{"compound": "tetragonal CaPd2As2", "space_group": "I4/mmm, no. 139", "method": "r2SCAN", "volume [Å³ per atom]": 19.0}
{"compound": "monoclinic Hf3W3C5", "space_group": "Cm, no. 8", "method": "PBE", "density of states within about 0.4 eV of the Fermi level [states/eV per atom]": 0.357}
{"compound": "tetragonal Hf3ZrO8", "space_group": "P-4m2, no. 115", "system": "neutral Zr_i, 48-atom cell", "method": "PBEsol", "largest shift of a host atom [Å]": 0.191}
{"compound": "hexagonal nickel(II) selenide", "space_group": "P6_3/mmc, no. 194", "system": "(10-10) slab, 6.3 Å film", "method": "PBE", "work function [eV]": 4.90}
{"compound": "monoclinic InGaAs2", "space_group": "Cm, no. 8", "system": "(010) slab, 4.2 Å film", "method": "LDA", "remark": "doubtful: it includes the strain energy of another functional's geometry", "surface energy [J/m²]": 0.56}
{"compound": "rhombohedral bismuth antimonide", "space_group": "R3m, no. 160", "system": "(11-20) slab, 13.3 Å film", "method": "rSCAN", "electron affinity [eV]": 4.30}
{"compound": "tetragonal sodium lanthanum titanate", "space_group": "I-42m, no. 121", "system": "Nb_Ti, 12.5% Nb", "method": "PBEsol", "remark": "doubtful", "net spin moment of the cell [μB]": 0.320, "largest spin moment on one atom [μB]": 0.044}
{"compound": "In2GaN3", "space_group": "Cm", "method": "PET-OMat-S (machine-learned potential)", "shear modulus (Hill average) [GPa]": 67.33, "Young's modulus (Hill average) [GPa]": 172.7, "Poisson's ratio (Hill average)": 0.282, "Vickers hardness (empirical estimate) [GPa]": 10.17, "longitudinal speed of sound in a polycrystal [km/s]": 5.843, "transverse speed of sound in a polycrystal [km/s]": 3.219}
{"compound": "CoP2", "space_group": "P21/c", "system": "(001) surface, 10.2 Å film", "method": "r2SCAN0", "calculated band gap [eV]": 0.00, "expt.": "bulk CoP2 (P21/c): band gap 0.34 eV (powder, temperature dependence of resistivity)"}
{"compound": "gallium(III) antimonide", "system": "(110) slab, 8.6 Å film", "method": "LDA", "electron affinity [eV]": 4.08, "expt.": "electron affinity 4.06 eV (single crystal, (110) face, photoelectric threshold minus gap)"}
{"compound": "Ge5Si9", "space_group": "Cm", "system": "neutral Si vacancy (site 5 of 9), 42-atom cell, Si-rich", "method": "PBE", "remark": "doubtful", "formation energy [eV]": 2.48}
{"compound": "trigonal InGaS2", "space_group": "P-3m1, no. 164", "system": "2D sheet, 1 layer", "method": "PBE0@PBE", "remark": "doubtful", "ionization potential [eV]": 7.43}
{"compound": "CaMnSn", "space_group": "P4/nmm", "system": "(100) surface, 11.1 Å film", "method": "PBEsol", "remark": "not the ground state", "surface energy [J/m²]": 0.98}
{"compound": "Hf3TaWC5", "space_group": "Imm2", "method": "PBE", "calculated band gap [eV]": 0.00}
{"compound": "cubic Cs2FeCdC6N6", "space_group": "Fm-3m, no. 225", "system": "neutral V_Cs, 32-atom cell", "method": "RPBE", "net spin moment of the cell [μB]": 1, "largest spin moment on one atom [μB]": 0.473}
{"compound": "tetragonal NaLiAsPN4", "space_group": "I-4, no. 82", "system": "(100) slab, 12.4 Å film", "method": "HSE06@PBE", "calculated smallest direct gap [eV]": 2.255}